DFT results

Within HSEsol, CsSrBi (P4/nmm) is found to have a V/N of 48.6 Å³ per atom. Rb<sub>4</sub>Cr<sub>6</sub>S<sub>7</sub> (Amm2) was studied in r2SCAN+rVV10, where its V/N equals 24.5 Å³ per atom. Sr<sub>3</sub>Fe<sub>3</sub>O<sub>8</sub> (Cm) was studied in r2SCAN meta-GGA, where its V/N equals 12.5 Å³ per atom. LiAuTe (P4/nmm) was studied in r2SCAN meta-GGA, where its V/N equals 23.1 Å³ per atom. RhSiTe<sub>3</sub> (R-3) was studied in r2SCAN+rVV10, where its V/N equals 26.5 Å³ per atom. Within r2SCAN+rVV10, RbGeI3 (Pna21) is found to have a V/N of 40.6 Å³ per atom. In experiments on RbGeI3 (Pm-3m), the volume is 43.07 Å³/atom (diffraction). Na<sub>3</sub>Li<sub>6</sub>Ba<sub>2</sub>Mg<sub>2</sub> (P6/mmm) was studied in r2SCAN meta-GGA, where its V/N equals 31.9 Å³ per atom. V<sub>2</sub>Pt (Fm-3m) was studied in DFT (PBE), where its V/N equals 17.6 Å³ per atom. Rb<sub>3</sub>Mn<sub>2</sub>Br<sub>7</sub> (P6<sub>3</sub>) was studied in r2SCAN meta-GGA, where its V/N equals 36.7 Å³ per atom. Within r2SCAN+D4, As3S6Br (P1) is found to have a V/N of 28.2 Å³ per atom. Ag2BrCl (R-3m) was studied in HSE06 hybrid DFT, where its V/N equals 23.4 Å³ per atom. Na<sub>2</sub>TaWO<sub>6</sub> (I4/mmm) was studied in r2SCAN meta-GGA, where its V/N equals 12.0 Å³ per atom. Within r2SCAN meta-GGA, ZrNb2Ge2 (P4/mbm) is found to have a V/N of 17.5 Å³ per atom. Within DFT (PBE), LaScAs (I4/mmm) is found to have a V/N of 25.2 Å³ per atom. KCaCuF<sub>6</sub> (R-3m) was studied in r2SCAN meta-GGA, where its V/N equals 15.6 Å³ per atom. Within r2SCAN meta-GGA, KCrS (P4/nmm) is found to have a V/N of 22.1 Å³ per atom. Within r2SCAN+U, Li<sub>4</sub>Fe<sub>3</sub>MoO<sub>8</sub> (R-3m) is found to have a V/N of 9.4 Å³ per atom. Within r2SCANh, HgAs2O6 (P-31m) is found to have a V/N of 11.4 Å³ per atom. Experimentally, it has a volume of 11.28 Å³/atom (293 K, diffraction). Cs<sub>2</sub>KCrCl<sub>6</sub> (Fm-3m) was studied in r2SCAN+U, where its V/N equals 30.5 Å³ per atom. Within r2SCAN meta-GGA, CuMg<sub>2</sub>InSe<sub>4</sub> (Pmn2<sub>1</sub>) is found to have a V/N of 25.5 Å³ per atom. Within r2SCAN meta-GGA, K2CaZnF6 (Fm-3m) is found to have a V/N of 15.1 Å³ per atom. LaIr<sub>4</sub>B<sub>4</sub> (P4<sub>2</sub>/n) was studied in r2SCAN meta-GGA, where its V/N equals 13.1 Å³ per atom. Experiment gives it a volume of 12.99 Å³/atom (diffraction). MgH<sub>2</sub> (Fd-3m) was studied in HSE06 hybrid DFT, where its V/N equals 12.8 Å³ per atom. Experiment gives MgH2 (P42/mnm) a volume of 10.27 Å³/atom (diffraction). Within r2SCAN+U, Mg3Ni4O8 (R-3m) is found to have a V/N of 9.6 Å³ per atom.